compound & symmetry & case & theory & result & measured \\
\hline
3R-WSe2 & R3m & - & HSE06 & calculated E_g^dir 2.036 eV & WSe2 (2H, P63/mmc): smallest direct gap 1.73 eV \\
MoSi2-type Zr2Pd & I4/mmm & - & r2SCAN & unit-cell parameter a 3.338 Å; c 10.78 Å; calculated density 7.990 g/cm3; nearest-neighbor distance averaged over all atoms 2.901 Å; minimum first-shell coordination distance d_min of Zr 2.901 Å; maximum first-shell Zr–neighbour separation r_max 3.702 Å & a = 3.309, c = 10.892 Å (diffraction); Zr2Pd (amorphous): density 7.97 g/cm³ (melt-spun metallic glass, nominal composition) \\
monoclinic ordered SnTe0.75Se0.25 & C2 & - & PET-OMat-S (machine-learned potential) & enthalpy of formation -0.2 eV atom⁻¹ & - \\
kesterite CZGS & - & - & HSE06 & unit-cell parameter a 5.355 Å; c 10.56 Å; calculated density 4.314 g/cm3; nearest-neighbor distance averaged over all atoms 2.275 Å; minimum first-shell coordination distance d_min of Zn 2.342 Å; maximum first-shell Zn–neighbour separation r_max 2.342 Å & a = 5.343, c = 10.511 Å (295 K, neutron powder Rietveld refinement); Cu2ZnGeS4 (orthorhombic wurtz-stannite, Pmn21): density 4.35 g/cm³ (calculated from X-ray cell) \\
BaPdTe & F-43m & - & RPA@r²SCAN & enthalpy of formation -1.2 eV atom⁻¹ & - \\
Au2HgSiS2Se2 & Fmm2 & - & HISS+SOC & average electron effective mass 0.12 m₀ & - \\
zircon-type lutetium orthovanadate & I41/amd & - & LDA & calculated bandgap energy 2.9 eV & band gap 3.87 eV (luminescence excitation spectra) \\
RbBrF2 & R-3m & - & PBEsol+D3(BJ) & static dielectric constant κ 5 & - \\
L12 VRh3 & - & - & LDA & atomic volume 13 Å3/atom & volume 13.66 Å³/atom (diffraction) \\
TiCu3In4 & P4/mmm & - & HSE06 & calculated bandgap energy 0.0 eV & - \\
hexagonal potassium peroxide (KO) & P63/mmc & - & r2SCAN & atomic volume 18 Å3/atom & KO (Cmce): volume 19.10 Å³/atom (diffraction) \\
monoclinic ordered Sc2P0.5As0.5Bi & P2/m & +5.4% [010]/[001] shear strain & r²SCAN-L & average DOS within approximately ±0.2 eV of the Fermi level 0.244 states/eV per atom & - \\